Simulation summary

vdW-DF-cx run on CdCl2-type NiI2 (R-3m) finished: average volume per atom = 27.3 Å³/atom
vdW-DF2 run on alpha-strontium metatantalate finished: average volume per atom = 14.1 Å³/atom [experimental value: volume 13.12 Å³/atom (diffraction)]
rev-vdW-DF2 run on beta-MnS (F-43m) finished: average volume per atom = 20.0 Å³/atom [experimental value: volume 21.95 Å³/atom (diffraction)]
rev-vdW-DF2 run on hexaindium heptasulfide (P2_1/m, monoclinic) finished: average volume per atom = 23.3 Å³/atom [experimental value: volume 22.86 Å³/atom (diffraction)]
r2SCAN run on NaInSe2 (R-3m, rhombohedral) finished: average volume per atom = 24.1 Å³/atom [experimental value: volume 23.79 Å³/atom (diffraction)]
B3LYP run on brannerite-type magnesium metavanadate (remark: it relaxed far from the starting structure) finished: average volume per atom = 13.6 Å³/atom [experimental value: volume 11.28 Å³/atom (diffraction)]
vdW-DF-cx run on hcp hafnium finished: average volume per atom = 21.6 Å³/atom [experimental value: volume 22.35 Å³/atom (diffraction)]
vdW-DF3-opt2 run on iron(II) iodide (P-3m1, trigonal) finished: average volume per atom = 29.7 Å³/atom
r2SCAN run on rock salt yttrium nitride (Fm-3m, cubic) finished: average volume per atom = 14.7 Å³/atom [experimental value: volume 14.50 Å³/atom (diffraction)]
vdW-DF-cx run on Heusler Ru2HfSn finished: average volume per atom = 16.2 Å³/atom
r2SCAN run on 2H-tin disulfide (P-3m1, trigonal) finished: average volume per atom = 24.5 Å³/atom
RPBE run on fcc silver finished: average volume per atom = 18.7 Å³/atom [experimental value: volume 17.06 Å³/atom (diffraction)]